Compound & Space group & Case & Functional & Result & experiment \\
\hline
Pt₃PdGe₂Si₂ & Pm & - & revPBE & density of states within about 0.2 eV of the Fermi level 0.282 states/eV per atom & - \\
GeWO5 & Amm2 & - & DFT-PBE & density of states within about 0.2 eV of the Fermi level 0.123 states/eV per atom & - \\
rock-salt KBr & Fm-3m & - & SevenNet-0+D3(BJ) (machine-learned potential) & volume 35.1 Å³ per atom & volume = 35.94 Å³/atom (diffraction) \\
ordered ZnSe₀.₂₅Te₀.₇₅ & P4̄m2 & - & DFT-PBEsol & lowest optical phonon at the zone centre (negative if imaginary) 43.78 cm⁻¹ & - \\
boron nitride & - & two-dimensional (2D) nanosheet & PBEsol+D3(BJ) & lowest optical phonon at the zone centre (negative if imaginary) 771.9 cm⁻¹ & - \\
In5N2Sb3 & I-4m2 & +1.6% biaxial strain in the (001) plane & optB88-vdW & density of states within about 0.2 eV of the Fermi level 0.343 states/eV per atom & - \\
MgZnO2 & R-3m & +1% biaxial strain in the (0001) plane & DFT-PBE & strain normal to the (0001) plane -0.571 % & - \\
HgCs₂F₄ & I4/mmm & -3% equibiaxial strain in (001) & PBE+D3(BJ) & volume 21.6 Å³ per atom & - \\